Lattice constant c: calculated and measured

HoCo4B (P6/mmm): calculated: PBE 6.817 Å | measured: 6.873 Å (CeCo4B type, 298 K)
B11 TiAg (P4/nmm): calculated: PBE0 8.179 Å; LDA 7.951 Å; PBEsol 8.039 Å | measured: 8.14 Å (B11); 8.15 Å (γCuTi type (B11), converted to the accepted unit cell)
stannite-type Cu2FeGeS4: calculated: PBEsol 10.37 Å | measured: 10.522 Å (polycrystal); 10.523 Å (295 K, powder XRD); 10.51 Å (briartite)
WO3 (P4/nmm): calculated: r²SCAN 3.968 Å; PBE 3.994 Å; HSE06 3.957 Å | measured: 3.915 Å (tetragonal, above 700 °C); 3.935 Å (diffraction)
TiNb3S6 (P6322): calculated: r²SCAN 12.5 Å; PBEsol 12.33 Å | measured: 12.416 Å (single crystal, single-crystal X-ray diffraction)
CuCN (R3m): calculated: HSE06+D3 4.823 Å; r²SCAN+D3(BJ) 4.799 Å | measured: 4.849 Å (powder, 10 K, neutron diffraction)
SrPd2P2 (I4/mmm): calculated: PBEsol 9.708 Å; r²SCAN 9.778 Å | measured: 9.724 Å (ThCr2Si2 type, X-ray powder diffraction); 9.719 Å; 9.691 Å (powder X-ray diffraction)
HoNi9In2 (P4/mbm): calculated: PBE 4.825 Å | measured: 4.81 Å (YNi9In2 type)
NaCu4Sb2 (R-3m): calculated: PBE 25.68 Å; r²SCAN 25.43 Å | measured: 25.413 Å (CaCu4P2 type)
ZrNiAl (P-62m): calculated: PBE 3.529 Å; r²SCAN 3.517 Å; PBEsol 3.487 Å | measured: 3.466 Å (X-ray diffraction)
calcite LuBO3 (R-3c): calculated: PBEsol 16.08 Å; PBE 16.2 Å; r²SCAN 16.17 Å | measured: 16.214 Å (calcite type); 16.21 Å (powder diffraction)
CeSiO4 (I41/amd): calculated: HSE06 6.194 Å; PBE 6.277 Å; r²SCAN 6.242 Å | measured: 6.213 Å (zircon, powder, 300 K, high-pressure synchrotron XRD); 6.195 Å (diffraction); 6.199 Å (295 K, synchrotron powder XRD)
α-Li3N: calculated: LDA 3.786 Å; PBE 3.865 Å; PBE0 3.84 Å | measured: 3.881 Å (diffraction); 3.872 Å (alpha, hexagonal, 300 K, powder XRD); 3.866 Å (hexagonal)
BaCuAs (P63/mmc): calculated: r²SCAN 9.248 Å; PBEsol 9.129 Å | measured: 9.073 Å (X-ray diffraction)
C40 TaSi2: calculated: PBE 6.595 Å; LDA 6.517 Å; r²SCAN 6.555 Å | measured: 6.552 Å (CrSi2 type); 6.55 Å; 6.569 Å (CrSi2 type, hexagonal); 6.565 Å (hexagonal)
YbFe2Ge2 (I4/mmm): calculated: PBEsol 10.37 Å; r²SCAN 10.92 Å | measured: 10.503 Å (CeAl2Ga2 type)